Simulation summary

Mg3P2O8 (Cmce) | r2SCAN | volume: 9.8 Å³/atom; vs experiment: Mg3P2O8 (P21/c): volume = 12.24 Å³/atom (296 K, diffraction)
Ag4Sr2Ba (Immm) | PBEsol | density of states within about 0.2 eV of the Fermi level: 0.485 states/eV per atom
fluorite NpO2 | PBEsol | net moment: 1.00 μB/atom
AlGaRh2Ti2 (P-6m2) | HSE06 | volume: 14.5 Å³/atom
HgZn3S3Se (Amm2) | r2SCAN | energy of formation: -0.74 eV/atom
Y4SiSe3 (I4/mmm) | PET-OMat-S (machine-learned potential) | bulk modulus: 72 GPa
C4H12F4O2Te2Sn2 (P-1) | r²SCAN+D3(BJ) | energy of formation: -0.75 eV/atom
Sb2SeS2, 2D form, +1.5% biaxial strain in its plane | HSE06@PBE | electron affinity: 4.14 eV
Sn2ZrS6, sheet | MS0 | ionization energy: 7.03 eV
Hg3MgSe4 (Pc), -1% uniaxial strain along [001] | BEEF-vdW | volume: 30.6 Å³/atom
Zn2AlSbO6 (R3), on the lattice of ScZn2SbO6 | optB88-vdW | theoretical band gap: 0.98 eV
AgAl3Bi2Se2 (P-4m2), at 3 GPa | PBEsol | volume: 26.5 Å³/atom